First-principles data

MoRhCu4 (F-43m, #216) | DFT-r2SCAN | N(E) within ~0.2 eV of EF 0.786 states/eV per atom
Hf5Pd (Cmmm, #65) | vdW-DF2 | N(E) within ~0.2 eV of EF 1.375 states/eV per atom
Hf2Ir2CoNiAl2 (P-4m2, #115) | mBEEF | N(E) within ~0.2 eV of EF 0.421 states/eV per atom | spin polarisation in the vicinity of the Fermi level 31.04 % | maximum spin magnetic moment on a single atom 1.446 Bohr magnetons
La5Ag4Cd (P4/mmm, #123) | AM05 | N(E) within ~0.2 eV of EF 1.165 states/eV per atom
iron digermanide (I4/mcm, #140), -0.75% uniaxial strain along [001] | DFT-PBEsol | N(E) within ~0.2 eV of EF 0.486 states/eV per atom | spin polarisation in the vicinity of the Fermi level -26.03 % | maximum spin magnetic moment on a single atom 1.165 Bohr magnetons | strain energy 0.695 meV/atom | longitudinal stress in uniaxial tension (+) or compression (−) -2.129 GPa [lab value: unstrained FeGe2 (I4/mcm): ordered moment 1 μB (for Fe, 4.2 K, approximate)]
TaAu3 (P-6m2, #187) | DFT (LDA) | N(E) within ~0.2 eV of EF 0.447 states/eV per atom | avg. Fermi velocity vF 6.204 10⁵ m/s
Fe2Co4Pd (R3m, #160) | TM | N(E) within ~0.2 eV of EF 0.949 states/eV per atom | spin polarisation in the vicinity of the Fermi level -66.11 % | maximum spin magnetic moment on a single atom 2.556 Bohr magnetons
MgFe3O4 (Pm-3m, #221), spins up-up-down | SCAN+rVV10 | N(E) within ~0.2 eV of EF 0.391 states/eV per atom | spin polarisation in the vicinity of the Fermi level -81.23 % | maximum spin magnetic moment on a single atom 3.637 Bohr magnetons | energy difference E − E(ferromagnetic start) 114.6 meV per Fe atom
Ag6Cu (C2/m), +3.6% shear strain between [100] and [010] | DFT-PBEsol (remark: doubtful) | N(E) within ~0.2 eV of EF 0.248 states/eV per atom
Sc6In2CN (P4/mmm), +0.75% shear strain between [110] and [001] | DFT-PBEsol | N(E) within ~0.2 eV of EF 0.377 states/eV per atom | strain energy 0.271 meV/atom | τ 0.649 GPa
TaPb2 (P6222) | DFT-HSE06 | N(E) within ~0.2 eV of EF 0.398 states/eV per atom
CrRu4 (I4/m) | DFT-PBEsol | N(E) within ~0.2 eV of EF 1.203 states/eV per atom
B5N4Sb (Imm2), on the lattice of B5N4As | TPSS | N(E) within ~0.2 eV of EF 0.105 states/eV per atom
CaRhCoP2 (I-4m2, #119), -0.75% biaxial strain in the (100) plane | DFT-r2SCAN | N(E) within ~0.2 eV of EF 0.443 states/eV per atom | spin polarisation in the vicinity of the Fermi level 25.68 % | maximum spin magnetic moment on a single atom 0.957 Bohr magnetons
CrV2MoO6 (R3) | MS0 (remark: doubtful) | N(E) within ~0.2 eV of EF 0.583 states/eV per atom | spin polarisation in the vicinity of the Fermi level 0.24 % | maximum spin magnetic moment on a single atom 2.610 Bohr magnetons
PdAu2Zn5 (I4/mmm, #139) | OFR2 | N(E) within ~0.2 eV of EF 0.216 states/eV per atom
Sc2TeSe (P4/mmm, #123) | r2SCAN-L | N(E) within ~0.2 eV of EF 0.750 states/eV per atom | avg. Fermi velocity vF 5.172 10⁵ m/s
HfCuIr2Co2Al2 (P-4m2), +3% biaxial strain in the (001) plane, other dimensions held | DFT-PBEsol | N(E) within ~0.2 eV of EF 0.411 states/eV per atom | strain energy 31.70 meV/atom | average in-plane stress (tensile positive) 12.13 GPa
CoSnBiSb (Pm) | DFT (LDA) | N(E) within ~0.2 eV of EF 1.012 states/eV per atom | spin polarisation in the vicinity of the Fermi level -24.67 % | maximum spin magnetic moment on a single atom 0.795 Bohr magnetons
ScBi2S4 (R-3m) | rVV10 | N(E) within ~0.2 eV of EF 0.434 states/eV per atom | C11 84.29 GPa | C12 31.74 GPa | C13 28.28 GPa | C33 79.69 GPa | C44 2.86 GPa
Cu7Sn3 (C2/m, #12), on the lattice of Ni7Sn3 | DFT-r2SCAN | N(E) within ~0.2 eV of EF 0.262 states/eV per atom
HfNbF6 (Fm-3m, #225), +0.5% biaxial strain in the (111) plane | r2SCAN-L | N(E) within ~0.2 eV of EF 1.387 states/eV per atom
CaNbO3 (Pm-3m, #221), on the lattice of CaVO3 | SCAN+rVV10 | N(E) within ~0.2 eV of EF 0.188 states/eV per atom
rock-salt YSe (Fm-3m), +0.8% uniaxial strain along [001] | DFT-HSE06 | N(E) within ~0.2 eV of EF 0.451 states/eV per atom | avg. Fermi velocity vF 9.297 10⁵ m/s | strain energy 0.850 meV/atom | longitudinal stress in uniaxial tension (+) or compression (−) 1.480 GPa
Ta2MoCrN4 (P-6m2, #187) | DFT (LDA) | N(E) within ~0.2 eV of EF 0.436 states/eV per atom
PdNi3GeSi3 (R3, #146), +1% uniaxial strain along [11-20] | DFT-PBEsol | N(E) within ~0.2 eV of EF 0.360 states/eV per atom | strain energy 0.384 meV/atom | longitudinal stress in uniaxial tension (+) or compression (−) 1.024 GPa
TiGa2 (Cmmm), +2.4% uniaxial strain along [010] | WC | N(E) within ~0.2 eV of EF 0.447 states/eV per atom
Hf2MoSe4Te2 (P-6m2, #187) | DFT-HSE06 | N(E) within ~0.2 eV of EF 0.153 states/eV per atom
Ti4FeCu3 (P4/mmm, #123) | DFT-PBEsol | N(E) within ~0.2 eV of EF 1.129 states/eV per atom | spin polarisation in the vicinity of the Fermi level 9.82 % | arithmetic mean of the Voigt and Reuss shear moduli 38.21 GPa | Hill Young's modulus EH 106.0 GPa | C11 192.4 GPa | C12 126.8 GPa
Pd (Fm-3m) | DFT-r2SCAN | N(E) within ~0.2 eV of EF 2.167 states/eV per atom | avg. Fermi velocity vF 2.941 10⁵ m/s | arithmetic mean of the Voigt and Reuss shear moduli 42.34 GPa | Hill Young's modulus EH 118.1 GPa | C11 217.5 GPa | C12 171.6 GPa [lab value: shear modulus 44.1 GPa (polycrystal, 293 K), Young's modulus 121 GPa (isotropic mean value), C11 227 GPa (cubic, single crystal, 298 K, adiabatic), C12 176 GPa (single crystal, 300 K)]
Y2ZrC3 (P-3m1, #164) | DFT-HSE06 | N(E) within ~0.2 eV of EF 0.437 states/eV per atom
V4Mo3Fe (P4/mmm, #123) | DFT-r2SCAN (remark: doubtful) | N(E) within ~0.2 eV of EF 0.579 states/eV per atom | spin polarisation in the vicinity of the Fermi level 11.08 % | maximum spin magnetic moment on a single atom 2.407 Bohr magnetons